CdMn5Se in P4/mmm, ε_biax = +1.6% in the (001) plane / DFT (PBEsol) / net magnetic moment μ: 0.00 μB/atom
bismuth(III) telluride in R-3m, ε_biax = +1% in the (0001) plane / PBE+D3(BJ) / elastic strain energy: 1.282 meV/atom / average of the two in-plane principal stresses (tension taken as positive): 0.611 GPa
Mg4HfSnSi2N8 in P1 / PET-OMAD-S (machine-learned potential) / E_form: -1.09 eV per atom
TiTa2Hf2Se10 in P3m1 / rev-vdW-DF2 / unit cell dimension a: 3.587 Å / lattice parameter c: 30.79 Å / mass density: 7.533 g/cm^3 / average nearest-neighbour interatomic distance: 2.623 Å
InAuCs2Br6 in Fm-3m, in the unit cell of Rb2AuInBr6 / DFT (PBE) (remark: without LO-TO splitting) / maximum zone-center phonon frequency (no LO-TO splitting): 150 cm^-1
ordered Ti0.5Zr0.5N in P4/mmm / DFT (PBEsol) / elastic Debye temperature θD: 781.9 K
NbTaNa2O6 in R3 / SevenNet-0 (machine-learned potential) (remark: without LO-TO splitting) / maximum zone-center phonon frequency (no LO-TO splitting): 899 cm^-1
ordered Nb0.75Ta0.25Co3 in P4/mmm / DFT (PBE) / mass density: 10.12 g/cm^3 / average nearest-neighbour interatomic distance: 2.566 Å / unit cell dimension a: 7.263 Å / lattice parameter c: 3.629 Å / average distance from the Ta site to its 12 nearest neighbors: 2.569 Å
Zr4CoAg in I422 / EAM (force field) (remark: without LO-TO splitting) / maximum zone-center phonon frequency (no LO-TO splitting): 262 cm^-1
Ti2BaSb2S in P4/mmm / DFT (PBEsol) / electronic density of states near the Fermi level (within about 0.2 eV): 0.909 states/eV per atom / spin polarization P close to the Fermi level: 25.21 % / largest single-site spin moment (m_max): 0.612 Bohr magnetons
KMnF3 in P4/mmm, on the lattice of KFeF3 / HSEsol / largest single-site spin moment (m_max): 4.615 Bohr magnetons; vs experiment: unstrained KMnF3 (Pnma): ordered moment 4.8 μB (for Mn, 10 K, neutron powder diffraction)
alpha-Bi2SeO5, -4.5% biaxial strain in (100), no Poisson relaxation / PET-OMat-S+D3(BJ) (machine-learned potential) / elastic strain energy: 31.95 meV/atom / average of the two in-plane principal stresses (tension taken as positive): -7.691 GPa
ordered Ge0.5Si0.5O2 in Cmmm, ε_biax = +2.4% in the (001) plane / GW (G0W0 from LDA) / theoretical minimum direct energy gap: 5.111 eV
cadmium(II) selenide in Fm-3m / DFT (PBEsol) / mean Fermi velocity ⟨vF⟩: 4.374 10⁵ m/s / Hill-averaged shear modulus GH: 30.51 GPa / Hill Young's modulus EH: 80.20 GPa / C11: 125.9 GPa / C12: 45.00 GPa / C44: 25.24 GPa; vs experiment: CdSe (P63mc): shear modulus 15.3 GPa, Young's modulus 42 GPa
magnesium metasilicate in R3c, -3% strain applied along the [0001] axis / DFT (PBE) / static dielectric constant: 14.2; vs experiment: unstrained MgSiO3 (phase not stated): static permittivity 6 (ceramic, at 1 MHz)
tapiolite-(Mn) (manganese(II) tantalate) / r2SCAN meta-GGA / theoretical band gap: 1.24 eV
gray antimony (Sb) / PET-MAD-S 1.6 (machine-learned potential) / volume: 31.7 A^3/atom; vs experiment: volume 29.99 Å³/atom (78 K, diffraction)
LiPO2 in R-3m / MS2 / theoretical minimum direct energy gap: 1.613 eV
AlB3N4 in Pmm2 / DFT-LDA (remark: doubtful: it includes the strain energy of another functional's geometry) / E_form: -1.15 eV per atom
LiV2O5 in Pmmn / DFT (PBEsol) / volume: 11.5 A^3/atom; vs experiment: LiV2O5 (Cmcm): volume 12.53 Å³/atom (diffraction)
HfCoSi in F-43m / DFT (PBE) / net magnetic moment μ: 0.27 μB/atom
WNb2Ta2C5 in R-3m, ε_biax = -1% in the (0001) plane / DFT (PBEsol) / unit cell dimension a: 3.098 Å / lattice parameter c: 38.58 Å / mass density: 12.30 g/cm^3 / average nearest-neighbour interatomic distance: 2.193 Å / minimum first-shell coordination distance d_min of Nb: 2.208 Å / longest center-to-vertex distance in the Nb coordination polyhedron: 2.223 Å
cubic trisilicon tetranitride, under 15 GPa / WC (remark: doubtful: it includes the strain energy of another functional's geometry) / enthalpy relative to the P63/m phase: -167.7 meV/atom
rock-salt hafnium mononitride / revTPSS / volume: 11.5 A^3/atom; vs experiment: volume 11.53 Å³/atom (diffraction)
ordered W0.5Mo0.5N in Pmm2, +3% biaxial strain in (001), no Poisson relaxation / PET-OMAD-S (machine-learned potential) / elastic strain energy: 42.66 meV/atom / average of the two in-plane principal stresses (tension taken as positive): 21.46 GPa
tantalum(V) oxide in Pmm2, -3% biaxial strain in (001), no Poisson relaxation / r2SCAN meta-GGA / directionally averaged hole effective mass (harmonic mean): 1.884 m_e / elastic strain energy: 36.70 meV/atom / average of the two in-plane principal stresses (tension taken as positive): -16.05 GPa
TiSiC2 in P3m1, ε_biax = +1% in the (0001) plane / DFT-LDA / unit cell dimension a: 3.183 Å / lattice parameter c: 15.68 Å / mass density: 3.620 g/cm^3 / average nearest-neighbour interatomic distance: 1.923 Å / minimum first-shell coordination distance d_min of Ti: 1.965 Å / longest center-to-vertex distance in the Ti coordination polyhedron: 2.052 Å
Sn2HfRuO6 in P4/mmm, on the lattice of Sn2HfZrO6 / WC / net magnetic moment μ: 0.16 μB/atom
Y4As2Se3 in P-6m2 / DFT (PBEsol) (remark: without LO-TO splitting) / maximum zone-center phonon frequency (no LO-TO splitting): 247 cm^-1
Fe2O3 in R-3c / DFT (PBE) / unit cell dimension a: 4.784 Å / lattice parameter c: 13.32 Å / mass density: 6.024 g/cm^3 / average nearest-neighbour interatomic distance: 1.898 Å / minimum first-shell coordination distance d_min of Fe: 1.898 Å / longest center-to-vertex distance in the Fe coordination polyhedron: 1.967 Å; vs experiment: a = 5.03, c = 13.76 Å (hematite, powder, natural mineral in iron ore, XRD Rietveld refinement), density 5.24 g/cm³ (α, mineral)
Fe2Co3Pt7Mn2 in P4mm / SevenNet-0 (machine-learned potential) / lowest ω_opt(Γ) (< 0 if imaginary): 26.95 cm^-1
ordered Hf0.75Zr0.25C in R-3m, -2.25% strain applied along the [0001] axis / DFT (PBE) / volume: 12.5 A^3/atom